{"compound": "trigonal ordered Cd0.5Zn0.5S0.5Se0.5", "space_group": "#156", "system": "+2% isotropic strain within the (0001) plane", "method": "Stillinger-Weber (force field)", "average volume per atom [A^3/atom]": 24.2}
{"compound": "tetragonal In4CuAg", "space_group": "#97", "system": "uniaxially strained by +3% along [001]", "method": "DFT-LDA", "remark": "doubtful", "longitudinal stress in uniaxial tension (+) or compression (−) [GPa]": 0.804}
{"compound": "tetragonal TaScO4", "space_group": "#88", "system": "under +1.12% shear between [110] and [001]", "method": "DFT (PBE)", "directional harmonic mean hole mass ⟨1/mh*⟩⁻¹ [m₀]": 1.774, "strain energy per atom [meV atom⁻¹]": 0.006, "shear stress τ [GPa]": 0.014}
{"compound": "cubic AlRu2Mo", "space_group": "#225", "system": "at a pressure of 3 GPa", "method": "DFT (PBEsol)", "remark": "without LO-TO splitting", "highest optical phonon frequency at Γ [1/cm]": 326}
{"compound": "triclinic ordered BaSe0.75S1.25", "space_group": "#1", "method": "r2SCAN meta-GGA", "E_form [eV/atom]": -1.66}
{"compound": "trigonal YAlO3", "space_group": "#156", "system": "at a pressure of 4.5 GPa", "method": "DFT (PBEsol)", "electron effective mass m* [m₀]": 0.38}
{"compound": "rhombohedral Ag3BO3", "space_group": "#155", "system": "uniaxially strained by +1.2% along [0001]", "method": "PET-OMat-S (machine-learned potential)", "average volume per atom [A^3/atom]": 14.0, "experiment": "unstrained Ag3BO3 (R32): volume = 13.59 Å³/atom (diffraction)"}
{"compound": "cubic Sn3N4", "space_group": "#220", "method": "DFT (PBE)", "E_form [eV/atom]": 0.35}
{"compound": "Gd2Au2GaBi", "space_group": "P-6m2", "method": "DFT (PBEsol)", "cell length a [Å]": 4.666, "length of lattice vector c [Å]": 7.251, "crystallographic density Dx [g/cm^3]": 11.99, "average nearest-neighbor distance [Å]": 2.852}
{"compound": "WMo3N4", "space_group": "P3m1", "system": "+1.6% biaxial strain in the (0001) plane", "method": "DFT-LDA", "average DOS within approximately ±0.4 eV of the Fermi level [states/eV per atom]": 0.395, "strain energy per atom [meV atom⁻¹]": 11.29, "direction-averaged in-plane stress σip (positive for tension) [GPa]": 11.46}
{"compound": "trigonal ordered HfSSe0.5Te0.5", "space_group": "#156", "system": "+1.2% isotropic strain within the (0001) plane", "method": "PBE+D3(BJ)", "cell length a [Å]": 3.646, "length of lattice vector c [Å]": 12.64, "crystallographic density Dx [g/cm^3]": 7.161, "average nearest-neighbor distance [Å]": 2.641, "shortest S–neighbor distance in the first coordination shell [Å]": 2.528, "distance from sulfur to the furthest atom in its first coordination sphere [Å]": 2.576}
{"compound": "trigonal ordered In0.5Ga0.5Se", "space_group": "#164", "system": "+2.4% isotropic strain within the (0001) plane", "method": "PET-OMAD-S+D3(BJ) (machine-learned potential)", "average volume per atom [A^3/atom]": 26.0}
{"compound": "zinc-blende InAs", "space_group": "F-43m", "system": "-4.5% biaxial strain in the (001) plane, other dimensions held", "method": "HSE06 hybrid DFT", "theoretical energy band gap [eV]": 0.89, "experiment": "unstrained InAs (zincblende, F-43m): band gap = 0.36 eV (298 K)"}
{"compound": "trigonal Pt3Ti2Se10", "space_group": "#164", "method": "r2SCAN meta-GGA", "theoretical energy band gap [eV]": 0.00}
{"compound": "orthorhombic NiCo2Si6", "space_group": "#71", "method": "GFN1-xTB (tight binding)", "average volume per atom [A^3/atom]": 14.0}
{"compound": "δ2-MoN", "system": "uniaxially strained by -3% along [1-100]", "method": "PET-OMAD-S (machine-learned potential)", "strain energy per atom [meV atom⁻¹]": 12.64, "longitudinal stress in uniaxial tension (+) or compression (−) [GPa]": -15.03}